Computed values

Compound & Space group & Theory & Result & measured \\
\hline
triclinic C5H12CuIN2S & No. 2 & r2SCAN+rVV10 & second-order elastic constant C11 35.6 GPa; second-order elastic constant C12 9.3 GPa; second-order elastic constant C13 10.8 GPa; second-order elastic constant C22 20.3 GPa; second-order elastic constant C23 9.5 GPa; second-order elastic constant C33 28.7 GPa & - \\
orthorhombic Y2Ir3Ge5 & No. 36 & r²SCAN & theoretical VBM–CBM gap 0.00 eV & Y2Ir3Ge5 (Ibam): band gap 0 eV (a metal, no gap) \\